First-principles data

[r²SCAN] Mo3Mn3B4 [Amm2, orthorhombic]: shear modulus of elasticity = 184 GPa, Young's modulus of elasticity = 443 GPa, lateral contraction ratio ν = 0.20, calculated density = 8.02 g/cc, B = 249 GPa, universal elastic anisotropy index = 0.16
[r²SCAN] BaCd2Ge2 [I4/mmm, tetragonal]: cell volume per atom = 25.1 Å³/atom [measured: volume 25.03 Å³/atom (298 K, diffraction)]
[r²SCAN] Ta4Pd2N [Fd-3m, cubic]: electric field gradient (EFG) Vzz at nitrogen nuclei = 0.62 ×10²¹ V/m², EFG asymmetry parameter η at the N site = 0.00, magnitude of CQ(N) = 0.306 MHz, highest-frequency N NQR line = 0.229 MHz
[r²SCAN] TaNb2Ga [P4/mmm]: ΔEf = -0.24 eV atom⁻¹
[r²SCAN] YSc5In6 [Immm]: occupation n_4d per Y atom = 2.3, barycentre of the filled part of the Y 4d band referenced to the Fermi energy = -1.94 eV, occupation n_3d per Sc atom = 1.9, barycentre of the filled part of the Sc 3d band referenced to the Fermi energy = -1.40 eV, occupation n_5s per In atom = 1.1, barycentre of the filled part of the In 5s band referenced to the Fermi energy = -5.89 eV
[r2SCAN with spin–orbit coupling] CaCuScTe2Se [Cmcm]: hole-band spin splitting = 0.00 meV, k-linear spin-splitting coefficient of the valence band = 0.00 eV Å, magnitude of the conduction-band spin splitting = 0.00 meV, conduction band spin splitting parameter αc = 0.00 eV Å
[r²SCAN] RhZnGa [Pmmm, orthorhombic]: wavelength of the reflectance dip = 400 nm, reflectance at the local minimum of the reflection spectrum = 27 %
[r2SCAN+U+rVV10] LiWBr6 [C2/m, monoclinic]: electric field gradient (EFG) Vzz at lithium nuclei = 0.175 ×10²¹ V/m², EFG asymmetry parameter η at the Li site = 0.04, magnitude of CQ(Li) = 0.169 MHz, highest-frequency Li NQR line = 0.085 MHz, electric field gradient (EFG) Vzz at tungsten nuclei = 20.9 ×10²¹ V/m², EFG asymmetry parameter η at the W site = 0.05